First-principles data

Task: estimate the r²SCAN result for monoclinic AlNbO4 [C2/m] (uniaxial strain ∥ [010]: -1.5%).
Answer: atomic volume 11.7 Å^3/atom

Task: estimate the HSE result for B11 TiAu [P4/nmm] (+2.4% uniaxial strain along [001]).
Answer: calculated band gap 0.00 eV

Task: estimate the GGA-PBEsol result for Ge5PbSi2 [Pmm2].
Answer: density of states within about 0.4 eV of the Fermi energy 0.075 states/eV per atom

Task: estimate the rVV10 result for YSc3S6 [Cm].
Answer: hole effective mass (harmonic mean over directions) 0.960 mₑ, GH 17.05 GPa, Young's modulus (Voigt–Reuss–Hill average) 44.76 GPa, highest Γ-point phonon frequency of the simulation cell 337.2 cm^-1, mixing enthalpy with respect to P-3m1 Sc2S3 and P-3m1 Y2S3 14.07 meV per atom and νH 0.312

Task: estimate the r²SCAN result for GaLaOSSe [P21/m].
Answer: atomic volume 19.5 Å^3/atom

Q: What does SevenNet-0 (machine-learned potential) give for Al5SbAs4 [Immm] (remark: without LO-TO splitting)?
A: The ω_max(Γ) is 268 cm^-1.

Task: estimate the MACE-MPA-0+D3(BJ) (machine-learned potential) result for B2BrCa4ClO6 [P3m1].
Answer: enthalpy of formation -2.97 eV per atom

Task: estimate the HSE result for Cs2Pb2Se4Sr [C2/m] ((001)-plane biaxial strain: -1.5%).
Answer: atomic volume 36.8 Å^3/atom

Task: estimate the r²SCAN result for PtSiZn2 [P63/mmc].
Answer: phonon-limited basal-plane resistivity at 300 K 14.94 uOhm cm, 300 K lattice-scattering resistivity along c 56.48 uOhm cm, electron-phonon coupling constant λ 0.443 and electron mean free path at 300 K 10.55 nm

Q: What does HSE give for SnGe3S4 [Pm]?
A: The calculated band gap is 1.51 eV.
As measured, Ge0.75Sn0.25S (Pnma) has a band gap of 1.4 eV (nanostructure, diffuse reflectance).

Q: What does r²SCAN+D3(BJ) give for CdKNaSe2 [I-4m2]?
A: The electron effective mass m* is 0.20 mₑ.

Task: estimate the GGA-PBEsol result for Mn2Nb5 [R-3m].
Answer: atomic volume 15.4 Å^3/atom